Within PBE, Ga2PAs (Cmm2) (-1% uniaxial strain along [100]) is found to have a theoretical energy gap of 1.17 eV. In the lab, unstrained Ga2PAs (alloy, F-43m) shows a band gap of 2.0 eV (300 K). TaWMo2 (Cmm2, No. 35) was studied in RPBE, where its theoretical energy gap equals 0.00 eV.